Computed values

r2SCAN run on CaO [#221] (remark: without LO-TO splitting) finished: top optical phonon = 153 cm-1; vs observed: CaO (Fm-3m): highest zone-centre phonon = 311 cm⁻¹
r2SCAN run on Sr2MgGe2O7 [P-421m] finished: strongest Raman line = 770 cm-1, strongest Raman line percent of area = 35, strongest Raman line efficiency = 73 ×10⁻⁹ per cm per sr, total Raman efficiency = 210 ×10⁻⁹ per cm per sr, mean electronic permittivity = 2.91
r2SCAN run on BCeS3 [#33], at 300 K finished: frequency below which heat is carried in 100 nm grains (50%) = 46 cm-1, frequency below which heat is carried in 100 nm grains (90%) = 117 cm-1
r²SCAN+rVV10 run on CsCu2I3 [#63] finished: volume = 33.9 Å³/atom; vs observed: volume = 34.94 Å³/atom (diffraction)
r2SCAN run on B6V5 [#65] finished: resistivity at 300 K (a) = 12 μΩ cm, resistivity at 300 K (b) = 11 μΩ cm, resistivity at 300 K (c) = 16 μΩ cm
r²SCAN + SOC run on YAsS [Pnma] (remark: The undoped crystal's own electrons and holes change the coefficient by 10 μV/K or more up to 10¹⁹ per cm³ at 300 K, up to 10¹⁹ at 600 K and up to 10²⁰ at 900 K, and the second set's often at heavier doping and lower temperature too. Those values, of which some even have their sign reversed, hang on the gap, and on giving electrons and holes the same relaxation time. r2SCAN usually makes a gap too narrow. HSE06 gives these bands a gap of 0.09 eV) finished: undoped conductivity over relaxation time (a, 300 K) = 0.040 ×10¹⁸ per Ω m s, undoped conductivity over relaxation time (a, 600 K) = 0.16 ×10¹⁸ per Ω m s, undoped conductivity over relaxation time (a, 900 K) = 0.36 ×10¹⁸ per Ω m s, undoped conductivity over relaxation time (b, 300 K) = 5.2 ×10¹⁸ per Ω m s, undoped conductivity over relaxation time (b, 600 K) = 20 ×10¹⁸ per Ω m s, undoped conductivity over relaxation time (b, 900 K) = 37 ×10¹⁸ per Ω m s
r2SCAN run on Nd2Fe2O3Se2 [I4/mmm], at 600 K finished: lattice thermal conductivity = 2.0 W/(m K), isotopically pure lattice thermal conductivity = 2.0 W/(m K), lattice thermal conductivity in 100 nm grains = 1.8 W/(m K), lattice thermal diffusivity = 0.83 mm²/s, isochoric heat capacity = 2.38 MJ/(m³ K), heat capacity weighted anharmonic linewidth percent of frequency = 6.6
r2SCAN run on Co3Ir2 [#12] finished: percent change of axes for 1 percent of volume (a) = 0.37, percent change of axes for 1 percent of volume (b) = 0.28, percent change of axes for 1 percent of volume (c) = 0.45